Calculated properties

Crystal, Space group, Case, Functional, Remark, Result, expt.
LaCo3Pd2, "Cmmm, orthorhombic", under uniaxial strain of -1% in the [010] direction, HISS, -, calculated band gap 0.0 eV, -
Ga2Al2N3As, "Pmm2, orthorhombic", -, r2SCAN, -, calculated band gap 0.0 eV, -
Hf5Co3, P4/mmm, -, PBEsol, without LO-TO splitting, maximum zone-center phonon frequency (no LO-TO splitting) 199 1/cm, -
Y2Sc2Sn2N, "I4/mmm, tetragonal", -, PBEsol, -, DOS within ~0.2 eV of E_F 0.886 states/eV per atom; shear modulus (VRH average) 50.45 GPa; aggregate Young's modulus Y (VRH) 127.0 GPa; elastic constant C11 171.1 GPa; elastic constant C12 55.73 GPa; elastic constant C13 42.43 GPa, -
MgTe2, "Pnnm, orthorhombic", -, LDA, -, atomic volume 29 Å^3/atom, MgTe2 (Pa-3): volume 28.89 Å³/atom (diffraction)
AuOCl, "P-1, triclinic", -, r2SCAN+D3(BJ), -, formation energy -0.1 eV per atom, -
In6Si5, "R-3c, rhombohedral", -, HSE06, -, calculated band gap 0.4 eV, -
W3MoS3Se5, "P3m1, trigonal", 3 GPa, rVV10, without LO-TO splitting, maximum zone-center phonon frequency (no LO-TO splitting) 404 1/cm, -
BaP2O6, "P-31m, trigonal", -, r2SCAN+D4, -, calculated band gap 5.6 eV, -
BeS, "P42/mnm, tetragonal", under uniaxial strain of -0.5% in the [001] direction, HSE06+BSE, -, refractive index at 589 nm including excitonic effects 2.385, -
φ-AgIn2, -, -, r2SCAN, -, lowest zone-centre optic mode frequency (negative when imaginary) 45.71 1/cm, -
SrAg3Al2, "P6/mmm, hexagonal", -, PBEsol, -, highest zone-center phonon frequency of the computed cell 294.1 1/cm, -
K2SnF6, "P-31m, trigonal", -, r2SCAN, -, atomic volume 18 Å^3/atom, -
W2Nb, "Cmmm, orthorhombic", -, PBEsol, without LO-TO splitting, maximum zone-center phonon frequency (no LO-TO splitting) 259 1/cm, -
In2HfO5, "Cmcm, orthorhombic", -, PBEsol, -, atomic volume 14 Å^3/atom, -
Ta3Au2, "I4/mmm, tetragonal", -, HSE06, -, formation energy -0.2 eV per atom, -
Zn2SnSiO6, "R3, rhombohedral", (11-20) in-plane biaxial strain of +2.4%, PBEsol, -, atomic volume 10 Å^3/atom, -
Ta2WTiC4, "Cmmm, orthorhombic", -, PBEsol, -, bulk modulus B 336 GPa, -
LaPtIn3, I4mm, +1% biaxial strain in the (001) plane, PET-OMAD-S (machine-learned potential), doubtful: it relaxed to a cell whose proportions differ from the given one's by over 8%, "E(ε) − E(0) 1.533 meV/atom; average in-plane normal stress (+ tensile, − compressive) 0.987 GPa", -
BaLa, "P-6m2, hexagonal", -, PBEsol, -, lowest zone-centre optic mode frequency (negative when imaginary) 35.32 1/cm, -
SrBi2TiO6, "R3, rhombohedral", 4 GPa, r2SCANh, -, calculated band gap 3.9 eV, -
Sr2CN2BrI, "Cm, monoclinic", -, r2SCAN, -, lattice parameter a 9.851 Å; b lattice parameter 4.373 Å; unit cell dimension c 8.430 Å; theoretical density 3.882 g/cm3; mean nearest-neighbour distance 2.196 Å; cell angle beta (conventional cell) 96.20 °, -
Mg3BN3, "P4/mmm, tetragonal", "under uniaxial strain of +2% in the [001] direction, other dimensions fixed", vdW-DF3-opt1, -, "calculated direct gap E_g,dir 0.590 eV", -
HfTaNiSi3, "Amm2, orthorhombic", -, MACE-MPA-0 (machine-learned potential), -, formation energy -0.5 eV per atom, -